Computed values

Task: estimate the LDA result for Mg2CdZnO4 (P-4m2) (-1% uniaxial strain along [001]).
Answer: calculated smallest direct gap 1.340 eV

Task: estimate the HSE06 result for SrV2O6 (C2/m).
Answer: calculated smallest direct gap 4.151 eV

Task: estimate the TPSSh result for GeSi4C5 (P3m1, #156).
Answer: calculated smallest direct gap 3.492 eV

Task: estimate the HSE06 result for InGaAl2N4 (R-3m, #166).
Answer: calculated smallest direct gap 3.816 eV

Task: estimate the LDA result for MgCN2 (R-3m, #166) (P = 8 GPa).
Answer: calculated smallest direct gap 4.739 eV

Task: estimate the GW (G0W0@PBEsol) result for La2PbSnO6 (R-3, #148).
Answer: calculated smallest direct gap 3.908 eV

Q: What does HSE06 give for Li9NS3 (Pm-3m, #221)?
A: The calculated smallest direct gap is 3.511 eV.

Q: What does r²SCAN0 give for NaTlSe2 (R3m, #160)?
A: The calculated smallest direct gap is 1.538 eV.

Task: estimate the HSE06 result for NaLi2AuI4 (I-42m, #121).
Answer: calculated smallest direct gap 3.481 eV

Task: estimate the PBEsol result for BaBe2P2 (I4/mmm, #139) (remark: doubtful: the gap is so narrow that the bands may be crossed or inverted).
Answer: calculated smallest direct gap 0.112 eV

Q: What does HISS give for In3GaSe4 (Cmcm)?
A: The calculated smallest direct gap is 1.081 eV and the hole mass (harmonic mean over directions) is 0.421 m_e.

Task: estimate the GW (G0W0@r²SCAN) result for B4N3P (Cm, #8) (-1.5% isotropic strain within the (001) plane).
Answer: calculated smallest direct gap 2.107 eV

Q: What does M08-SO give for Al2BP2As (I-4m2, #119) (uniaxial strain ε = -1% along [100])?
A: The calculated smallest direct gap is 3.805 eV.

Task: estimate the evGW0@r²SCAN result for RbSr2TaO5 (Immm, #71).
Answer: calculated smallest direct gap 5.515 eV

Q: What does HSE06 give for Cs4H3F (I4/mmm, #139)?
A: The calculated smallest direct gap is 3.401 eV and the hole mass (harmonic mean over directions) is 0.701 m_e.

Task: estimate the HSE06 result for CsRbPb2STe2 (Cm) (+1.8% shear strain between [001] and [010]).
Answer: calculated smallest direct gap 1.821 eV

Q: What does Hartree-Fock give for Ca2OBrI (C2/m, #12)?
A: The calculated smallest direct gap is 11.39 eV.

Q: What does DSH give for GaAl3P2Sb2 (P-4m2, #115) (under uniaxial strain of +2% in the [001] direction, other dimensions fixed)?
A: The calculated smallest direct gap is 1.616 eV.

Task: estimate the HSE06 result for wurtzite CdTe (+2% isotropic strain within the (11-20) plane).
Answer: calculated smallest direct gap 1.334 eV, energy relative to the unstrained cell 5.557 meV/atom and mean in-plane stress, positive in tension 1.261 GPa
In experiments on CdTe (P63mc), the band gap is 1.47 eV (film, UV-Vis absorption).

Q: What does EV93 give for AlBN2 (P3m1, #156) (+0.5% isotropic strain within the (0001) plane)?
A: The calculated smallest direct gap is 5.150 eV.

Q: What does HSE06 give for InGaAl4P2Sb4 (Cm, #8)?
A: The calculated smallest direct gap is 1.445 eV.

Task: estimate the PBEsol result for Ca2VAsO7 (Cm, #8) (under uniaxial strain of +1% in the [100] direction, other dimensions fixed).
Answer: calculated smallest direct gap 3.701 eV

Task: estimate the M08-SO result for Sr2Bi2O7 (Imma, #74) (+1% isotropic strain within the (010) plane).
Answer: calculated smallest direct gap 4.169 eV

Task: estimate the HISS result for C (Fd-3m, #227) ([001]–[110] shear strain: +3.38%).
Answer: calculated smallest direct gap 7.265 eV, energy relative to the unstrained cell 12.63 meV/atom and shear stress 21.80 GPa
Experiment gives unstrained C (diamond, Fd-3m) a smallest direct gap of 7.4 eV (single crystal, 300 K, type IIa, optical).

Task: estimate the GW (G0W0@PBE) result for In3BP3Sb (Amm2).
Answer: calculated smallest direct gap 0.723 eV

Q: What does evGW0@r²SCAN give for CsLiI2 (P4/nmm) (-1.5% uniaxial strain along [001])?
A: The calculated smallest direct gap is 6.431 eV.

Q: What does DSH give for LaScIn2O6 (R-3, #148) (same cell size and shape as LaAlIn2O6)?
A: The calculated smallest direct gap is 6.210 eV.

Q: What does GLLB-SC give for PbClI (Pnma, #62)?
A: The calculated smallest direct gap is 4.688 eV.

Q: What does HSE06 give for ZnTe (P6422, #181) (uniaxial strain ε = -2.4% along [1-100])?
A: The calculated smallest direct gap is 1.514 eV.
Experiment gives unstrained ZnTe (F-43m) a band gap of 2.26 eV.

Task: estimate the DSH result for Sc2Te2Se (Cc, #9) ([010]–[001] shear strain: +3%).
Answer: calculated smallest direct gap 1.538 eV

Q: What does r2SCAN give for AuAlSe2 (R-3m, #166) (same cell size and shape as AuAlS2)?
A: The calculated smallest direct gap is 2.390 eV.

Task: estimate the PBEsol result for TiNH (F-43m, #216) ([001]–[110] shear strain: +3%).
Answer: calculated smallest direct gap 0.579 eV